According to PBE, Hg substituting for In (Hg(In)) in ScInO3 (scandium indium oxide) in R32, #155 (on 1 of 8 sublattice sites) has a lattice constant a of 5.471 Å, a unit-cell parameter c of 14.67 Å, a ⟨d⟩ from the doped site to its 6 NNs of 2.354 Å and a relative change in volume per atom of 0.982 %.

According to PBE, ordered PtGe0.5Si0.5 in P21/m, #11 has a lattice constant a of 5.733 Å, a b-axis length of 3.686 Å, a unit-cell parameter c of 6.114 Å, a ρ_calc of 12.62 g/cm³, a mean NN distance of 2.459 Å and a lattice angle β of the conventional cell of 90.34 °.

At the PBE level, ordered Sn0.2Si0.8C in P3m1, #156 shows a lattice constant a of 3.192 Å and a unit-cell parameter c of 13.15 Å.

According to LDA, Ti substituting for Hf (Ti(Hf)) (site 2 of 2) in ordered Hf0.375Zr0.625N in P-6m2, #187 (x_Ti = 11.1%) has a lattice constant a of 3.121 Å, a unit-cell parameter c of 21.53 Å, a ⟨d⟩ from the doped site to its 6 NNs of 2.207 Å and a relative change in volume per atom of -0.653 %.

At the PBE level, GaAl3PAs3 in R3m, #160 shows a lattice constant a of 4.015 Å, a unit-cell parameter c of 39.33 Å, a ρ_calc of 3.686 g/cm³, a mean NN distance of 2.444 Å and a min. internuclear distance of 2.389 Å.

At the PBEsol level, Nb substituting for Si (Nb(Si)) in malayaite (CaSnSiO5) (on 1 of 4 sublattice sites) shows a lattice constant a of 6.754 Å, a b-axis length of 9.064 Å, a unit-cell parameter c of 7.263 Å, a ⟨d⟩ from the doped site to its 4 NNs of 1.851 Å and a relative change in volume per atom of 4.484 %.

At the PBE level, Au substituting for Ni (Au(Ni)) (site 1 of 4) in Co2Ni2SiGe in Pm, #6 (x_Au = 25%) shows a lattice constant a of 5.208 Å, a b-axis length of 3.775 Å, a unit-cell parameter c of 7.381 Å, a ⟨d⟩ from the doped site to its 13 NNs of 2.702 Å and a relative change in volume per atom of 6.827 %.

At the LDA level, Ga2PSb in R3m shows a lattice constant a of 4.050 Å, a unit-cell parameter c of 19.93 Å, a ρ_calc of 5.141 g/cm³, a mean NN distance of 2.411 Å and a min. internuclear distance of 2.331 Å.

Experimentally, HfN (Fm-3m) has a = 4.52 Å (fcc). According to LDA, HfN (hafnium nitride) in Fm-3m, #225 has a lattice constant a of 4.446 Å.

At the PBE level, Ru substituting for Fe (Ru(Fe)) (site 1 of 2) in NiFe intermetallic in Cmmm, #65 (on 1 of 18 sublattice sites) shows a lattice constant a of 3.598 Å, a b-axis length of 10.76 Å, a unit-cell parameter c of 3.547 Å, a ⟨d⟩ from the doped site to its 12 NNs of 2.546 Å and a relative change in volume per atom of 0.678 %.

According to PBEsol, LaTiSi2 in Pmn21 has a lattice constant a of 3.725 Å, a b-axis length of 7.711 Å, a unit-cell parameter c of 5.343 Å, a ρ_calc of 5.258 g/cm³, a mean NN distance of 2.612 Å and a min. internuclear distance of 2.448 Å.

At the PBEsol level, Ta substituting for W (Ta(W)) in ordered W0.5Mo0.5O3 in Cmcm, #63 (on 1 of 4 sublattice sites) shows a lattice constant a of 7.571 Å, a b-axis length of 7.875 Å, a unit-cell parameter c of 7.539 Å, a ⟨d⟩ from the doped site to its 5 NNs of 1.937 Å and a relative change in volume per atom of 0.745 %.

According to PBEsol, ZrNb2CN2 in I4/mmm, #139 has a lattice constant a of 3.171 Å, a unit-cell parameter c of 13.32 Å, a ρ_calc of 7.862 g/cm³, a mean NN distance of 2.198 Å and a min. internuclear distance of 2.160 Å.

At the r2SCAN level, InGa2PAs2 in Imm2, #44 shows a lattice constant a of 4.058 Å, a b-axis length of 12.14 Å, a unit-cell parameter c of 5.758 Å, a ρ_calc of 5.093 g/cm³, a mean NN distance of 2.423 Å and a min. internuclear distance of 2.362 Å.

At the PBEsol level, As substituting for Ga (As(Ga)) (next to 7 Ga) in Sn2GeGa5 in P3m1, #156 (x_As = 5%) shows a lattice constant a of 4.140 Å, a unit-cell parameter c of 13.01 Å, a ⟨d⟩ from the doped site to its 7 NNs of 2.765 Å and a relative change in volume per atom of 0.788 %.

According to PBE, Ti2HfCN2 in I4/mmm, #139 has a lattice constant a of 3.136 Å, a unit-cell parameter c of 13.03 Å, a ρ_calc of 8.146 g/cm³, a mean NN distance of 2.124 Å and a min. internuclear distance of 2.081 Å.

According to PBE+D3(BJ), Ta substituting for Nb (Ta(Nb)) in NbS2 (niobium sulfide) in P63/mmc, #194 (on 1 of 8 sublattice sites) has a lattice constant a of 3.303 Å, a unit-cell parameter c of 11.52 Å, a ⟨d⟩ from the doped site to its 6 NNs of 2.461 Å and a relative change in volume per atom of 0.270 %.

At the PBEsol level, Cd substituting for In (Cd(In)) (site 1 of 2) in In2Ga3AlN6 (indium gallium aluminum nitride) in P1, #1 (on 1 of 4 sublattice sites) shows a lattice constant a of 3.241 Å, a b-axis length of 5.283 Å, a unit-cell parameter c of 8.874 Å, a ⟨d⟩ from the doped site to its 4 NNs of 2.194 Å and a relative change in volume per atom of 0.088 %.

In experiments on Zr0.5Ti0.5O2 (orthorhombic, Pbcn), the density is 5.15 g/cm³ (theoretical density from unit cell). At the PBEsol level, ordered Zr0.5Ti0.5O2 in C2/m, #12 shows a lattice constant a of 10.85 Å, a b-axis length of 3.885 Å, a unit-cell parameter c of 7.768 Å, a ρ_calc of 4.416 g/cm³, a mean NN distance of 1.962 Å and a lattice angle β of the conventional cell of 111.1 °.

According to PBEsol, HfTiCSi in Pmn21, #31 has a lattice constant a of 3.040 Å, a b-axis length of 6.955 Å, a unit-cell parameter c of 5.096 Å, a ρ_calc of 8.212 g/cm³, a mean NN distance of 2.219 Å and a min. internuclear distance of 2.112 Å.

At the PBEsol level, Mg substituting for In (Mg(In)) (site 1 of 2) in ordered In0.5Ga0.5P in P3m1, #156 (on 1 of 8 sublattice sites) shows a lattice constant a of 7.963 Å, a unit-cell parameter c of 6.573 Å, a ⟨d⟩ from the doped site to its 4 NNs of 2.481 Å and a relative change in volume per atom of -0.536 %.

At the r2SCAN level, InGa2AlP4 (indium gallium aluminum phosphide) in Amm2, #38 shows a lattice constant a of 3.930 Å, a b-axis length of 7.861 Å and a unit-cell parameter c of 11.15 Å.

According to PBEsol, Mn2ZnS3 (manganese zinc sulfide) in Immm, #71 (remark: not the ground state) has a lattice constant a of 3.500 Å, a b-axis length of 4.976 Å, a unit-cell parameter c of 10.67 Å, a ρ_calc of 4.849 g/cm³, a mean NN distance of 2.486 Å and a min. internuclear distance of 2.485 Å.

According to PBE, ordered Cd0.5Zn0.5Te in P-4m2, #115 ((001) biaxial strain, ε∥ = -2%) has a lattice constant a of 4.419 Å and a unit-cell parameter c of 6.592 Å.

At the PBE+D3(BJ) level, Br substituting for S (Br(S)) in ordered WS0.5Se1.5 in P3m1, #156 (on 1 of 4 sublattice sites) shows a lattice constant a of 3.251 Å, a unit-cell parameter c of 12.71 Å, a ⟨d⟩ from the doped site to its 3 NNs of 2.630 Å and a relative change in volume per atom of 0.906 %.

According to r2SCAN, Nb substituting for Hf in a sheet of SnGeHf2O6 (1 in 6) has a lattice constant a of 5.300 Å, a vertical distance between the top and bottom atoms of 4.274 Å, a ⟨d⟩ from the doped site to its 6 NNs of 2.056 Å and a change in the in-plane area per atom of -0.918 %.

At the r2SCAN level, Ga2Al2N3Sb in Pm, #6 shows a lattice constant a of 4.525 Å, a b-axis length of 3.191 Å and a unit-cell parameter c of 8.235 Å.

When Ca (Fm-3m) is measured, a = 5.58 Å and the density is 1.55 g/cm³ (α, 300 K). According to PBE, fcc Ca has a lattice constant a of 5.527 Å, a ρ_calc of 1.577 g/cm³, a mean NN distance of 3.908 Å and a min. internuclear distance of 3.908 Å.

At the PBE level, a (100) film of Ga2PAs (about 8 Å thick ({11-20} on the underlying hexagonal axes)) shows a lattice constant a of 6.528 Å, a b-axis length of 6.868 Å, a mean NN distance of 2.376 Å and a vertical distance between the top and bottom atoms of 6.552 Å.

At the PBE level, Cu substituting for Ni (site 1 of 2) in CoNi4Si10 in Immm (12.5% Cu) shows a lattice constant a of 3.844 Å, a b-axis length of 5.448 Å, a unit-cell parameter c of 19.21 Å, a ⟨d⟩ from the doped site to its 8 NNs of 2.404 Å and a relative change in volume per atom of 1.256 %.

Experiment gives LaSbTe (P4/nmm) a = 4.44 Å. According to PBEsol, LaSbTe in P4/nmm, #129 has a lattice constant a of 4.362 Å, a unit-cell parameter c of 9.477 Å, a ρ_calc of 7.152 g/cm³, a mean NN distance of 3.168 Å and a min. internuclear distance of 3.084 Å.

According to r2SCAN, Li substituting for Pb (Li(Pb)) (site 6 of 6) in Pb6SSe3Te2 in P3m1, #156 (on 1 of 18 sublattice sites) has a lattice constant a of 4.392 Å, a unit-cell parameter c of 21.64 Å, a ⟨d⟩ from the doped site to its 6 NNs of 3.009 Å and a relative change in volume per atom of -1.937 %.